Q: What does PBEsol give for Sc6MgCdC2 [Fm-3m] (+1.5% biaxial strain in the (001) plane)?
A: The volumetric mass density is 3.762 g/cm³, the mean nearest-neighbour distance is 2.459 Å, the minimum first-shell distance around C is 2.238 Å, the longest C bond length in the first coordination shell is 2.304 Å and the strain component in the direction normal to (001) is -1.423 %.

When unstrained CoSi2 (cubic, Fm-3m) is measured, the density is 5 g/cm³.
Task: estimate the LDA result for fluorite-type cobalt disilicide (+1.6% equibiaxial strain in (110)).
Answer: volumetric mass density 5.091 g/cm³, mean nearest-neighbour distance 2.293 Å, minimum first-shell distance around Co 2.293 Å, longest Co bond length in the first coordination shell 2.311 Å and strain component in the direction normal to (110) -1.519 %

Experimentally, ZnMn (Pm-3m) has a = 3.07 Å (diffraction).
Task: estimate the PBEsol result for ZnMn [Pm-3m, no. 221].
Answer: volumetric mass density 7.858 g/cm³, mean nearest-neighbour distance 2.547 Å, unit cell dimension a 2.940 Å and ⟨d_NN⟩ (Mn site, 8-fold coordination) 2.547 Å

Task: estimate the PBE+D3(BJ) result for Cd2AsBr [P3m1, no. 156].
Answer: volumetric mass density 5.095 g/cm³, mean nearest-neighbour distance 2.633 Å, unit cell dimension a 4.466 Å, lattice parameter c 21.49 Å and average distance from the Cd site to its first coordination shell 2.636 Å

Task: estimate the PBEsol result for CoAg [P-6m2, no. 187].
Answer: volumetric mass density 10.06 g/cm³, mean nearest-neighbour distance 2.665 Å, unit cell dimension a 2.665 Å, lattice parameter c 4.475 Å and ⟨d_NN⟩ (Co site, 12-fold coordination) 2.690 Å

Task: estimate the PBEsol result for Nb2MgO5 [Cmcm, no. 63].
Answer: volumetric mass density 4.900 g/cm³, mean nearest-neighbour distance 1.959 Å, unit cell dimension a 3.710 Å, lattice parameter b 10.84 Å, lattice parameter c 9.777 Å and ⟨d_NN⟩ (Nb site, 6-fold coordination) 2.112 Å

Q: What does PBEsol give for CdGePBi [R3m, no. 160]?
A: The volumetric mass density is 7.139 g/cm³, the mean nearest-neighbour distance is 2.558 Å, the unit cell dimension a is 3.488 Å, the lattice parameter c is 28.14 Å and the ⟨d_NN⟩ (Bi site, 4-fold coordination) is 3.238 Å.

Measurements on AuBr (phase not stated) find a density of 7.9 g/cm³.
Task: estimate the PBEsol result for AuBr (aurous bromide) [F-43m, no. 216].
Answer: volumetric mass density 7.983 g/cm³, mean nearest-neighbour distance 2.654 Å, unit cell dimension a 6.130 Å and ⟨d_NN⟩ (Au site, 4-fold coordination) 2.654 Å